DFT results

tetragonal Cs2Cu2Cl5 (P4/mmm, no. 123) by r2SCAN+rVV10 -> crystallographic density Dx 4.02 g/cc, energy above the lowest-energy combination of other phases 25 meV atom⁻¹, E_coh 3.29 eV per atom, total DOS at the Fermi energy 0.06 per eV per atom
orthorhombic BaGa2Te4 (Cccm, no. 66) by r2SCAN meta-GGA -> V/N 36.0 Å³ per atom
KNa2N (Fm-3m) by r2SCAN meta-GGA -> formation energy from the elements 0.47 eV per atom
monoclinic PbCdOCl2 (P21/m, no. 11) by r2SCAN meta-GGA -> net spin moment 0.00 Bohr magnetons per atom
triclinic TlV2F7 (P-1, no. 2) by r2SCAN+rVV10 -> V/N 13.9 Å³ per atom
orthorhombic EuMnB4 (Cmmm, no. 65) by r2SCAN meta-GGA (remark: the magnetic order is undecided) -> net spin moment 1.16 Bohr magnetons per atom
CuPd2Te2 (Cmcm), no spin by r2SCAN meta-GGA -> V/N 19.5 Å³ per atom
rhombohedral BiGaO3 (R3c, no. 161) by r2SCAN+rVV10 -> calculated band gap Eg 3.53 eV
rhombohedral lutetium oxyiodide (R-3m, no. 166) by r2SCAN+rVV10 -> net spin moment 0.00 Bohr magnetons per atom
SrCu2O4 (Fmmm) by r2SCAN meta-GGA -> net spin moment 0.00 Bohr magnetons per atom
hexagonal ThNiP (P-6m2, no. 187) by r2SCAN meta-GGA -> max. atomic moment 0.13 Bohr magnetons, magnetisation μ0M 0.10 T, magnitude of the spin polarization at the Fermi level 21 %, energy of the lowest non-ferromagnetic order relative to the ferromagnetic state 6 meV per magnetic atom
half-Heusler yttrium platinum antimonide by HSE06 hybrid DFT -> calculated direct band gap 0.87 eV, crystallographic density Dx 9.53 g/cc, energy above the lowest-energy combination of other phases -208 meV atom⁻¹; vs experiment: band gap 0.16 eV (high-temperature resistivity)
orthorhombic Ca5FeCr2O8 (Pmmm, no. 47) by r2SCAN+U -> crystallographic density Dx 3.99 g/cc
tetragonal RbNa2Mn3P3 (P4/nmm, no. 129) by r2SCAN meta-GGA -> crystallographic density Dx 3.35 g/cc, energy above the lowest-energy combination of other phases 21 meV atom⁻¹, E_coh 3.20 eV per atom, total DOS at the Fermi energy 0.11 per eV per atom
trigonal Ba3Gd2Th5As10 (P-3m1, no. 164) by r2SCAN+rVV10 -> G 43 GPa, Young's modulus (Y) 107 GPa
NaIO4 (P21/c) by DFT (PBEsol) -> net spin moment 0.00 Bohr magnetons per atom
tetragonal lanthanum oxytelluride (I4/mmm, no. 139), no spin by r2SCAN meta-GGA -> crystallographic density Dx 6.47 g/cc, E_coh 6.47 eV per atom
double perovskite LiBa2ReO6 (Fm-3m) by DD-r2SCANH with spin-orbit coupling -> DD-r²SCANH direct–fundamental gap difference Eg,dir − Eg 0.05 eV
ScIO5 (P-1) by HSE06 hybrid DFT -> calculated band gap Eg 3.58 eV
monoclinic CsReH8 (C2/m, no. 12) by r2SCAN meta-GGA -> formation energy from the elements -0.16 eV per atom
tetragonal K2IrO2 (I4/mmm, no. 139) by r2SCAN meta-GGA -> max. atomic moment 1.22 Bohr magnetons, magnetisation μ0M 0.35 T
cubic LuMg2 (Fd-3m, no. 227) by r2SCAN meta-GGA -> V/N 24.7 Å³ per atom
rhombohedral RbTbSe2 (R-3m, no. 166) by r2SCAN+rVV10 -> V/N 30.4 Å³ per atom; vs experiment: volume 30.37 Å³/atom (153 K, diffraction)
trigonal KVMoCl6 (P3, no. 143) by r2SCAN+U+rVV10 -> calculated direct band gap 2.68 eV